First-principles data

orthorhombic Zn4SSeTe2 in Amm2, no. 38; HSE06@PBE; calculated largest Eg near the Fermi energy: 1.636 eV; calculated energy separation between the highest filled and lowest empty states: 1.636 eV
rhombohedral MgZnTe2 in R3m, no. 160, gallium at the zinc position (Ga_Zn) (site 1 of 2), 1/8 substitution; r2SCAN+D3(BJ)-ATM (remark: doubtful: the moment doesn't fit the electron count, so bands are partly filled on this k-mesh); calculated largest Eg near the Fermi energy: 0.991 eV; calculated energy separation between the highest filled and lowest empty states: 0.000 eV
WMoSe2Te2 in P3m1, neutral Mo-on-W antisite, under +2.25% of biaxial strain in the (0001) plane, 24-atom cell; HSE06@PBE; calculated largest Eg near the Fermi energy: 1.082 eV; calculated energy separation between the highest filled and lowest empty states: 1.082 eV
monoclinic CsHSO4, rubidium at the cesium position (Rb_Cs), 1/4 substitution; PBE+D4; calculated largest Eg near the Fermi energy: 5.762 eV; calculated energy separation between the highest filled and lowest empty states: 5.762 eV
Y2Sc3InN6 in C2/m; PBE0; calculated largest Eg near the Fermi energy: 2.308 eV; calculated energy separation between the highest filled and lowest empty states: 2.308 eV
trigonal GaAlN2 in P3m1, no. 156, neutral nitrogen monovacancy (V_N) (next to 4 Ga), 32-atom supercell; DFT-PBE; calculated largest Eg near the Fermi energy: 1.795 eV; calculated energy separation between the highest filled and lowest empty states: 0.000 eV
Cs2PtC2 in P-3m1; DFT-PBEsol; calculated largest Eg near the Fermi energy: 1.187 eV; calculated energy separation between the highest filled and lowest empty states: 1.187 eV
corundum-type In2O3, molybdenum at the indium position (Mo_In), 1/12 substitution; RPBE (remark: doubtful: the moment doesn't fit the electron count, so bands are partly filled on this k-mesh); calculated largest Eg near the Fermi energy: 1.228 eV; calculated energy separation between the highest filled and lowest empty states: 0.000 eV; vs expt.: undoped In2O3 (corundum (α), R-3c): optical gap 3.7 eV
tetragonal K2PtH4 in I4/mmm, no. 139; mBJ; calculated largest Eg near the Fermi energy: 3.890 eV; calculated energy separation between the highest filled and lowest empty states: 3.890 eV
rhombohedral CrSiTe3 in R-3, no. 148; DFT (LDA); calculated largest Eg near the Fermi energy: 0.422 eV; calculated energy separation between the highest filled and lowest empty states: 0.422 eV; vs expt.: band gap 0.4 eV (layered rhombohedral R-3, single crystal, 300 K, UV-visible absorption)
α-Na2MoO4, tungsten at the molybdenum position (W_Mo), 1/4 substitution; HSE03; calculated largest Eg near the Fermi energy: 5.679 eV; calculated energy separation between the highest filled and lowest empty states: 5.679 eV; vs expt.: undoped Na2MoO4 (Fd-3m): optical gap 4.57 eV (absorption edge from [F(R)hv]^2 plot, UV-Vis diffuse reflectance)
tetragonal CaPbMo2O8 in I-4, no. 82; DFT-PBEsol; calculated largest Eg near the Fermi energy: 2.668 eV; calculated energy separation between the highest filled and lowest empty states: 2.668 eV
monoclinic GaAl4P5 in Cm, no. 8, cadmium at the aluminum position (Cd_Al) (site 1 of 4), 1/12 substitution; DFT-PBEsol; calculated largest Eg near the Fermi energy: 1.236 eV; calculated energy separation between the highest filled and lowest empty states: 0.000 eV
In3P2As in P3m1; hybrid DFT (HSE06); calculated largest Eg near the Fermi energy: 1.048 eV; calculated energy separation between the highest filled and lowest empty states: 1.048 eV
GeSi5 in P-1, C substituting for Ge, 1 in 4; PBE0@PBE; calculated largest Eg near the Fermi energy: 1.356 eV; calculated energy separation between the highest filled and lowest empty states: 1.356 eV
orthorhombic BaSrHf2O6 in Cmmm, no. 65; HSE06@PBE; calculated largest Eg near the Fermi energy: 5.389 eV; calculated energy separation between the highest filled and lowest empty states: 5.389 eV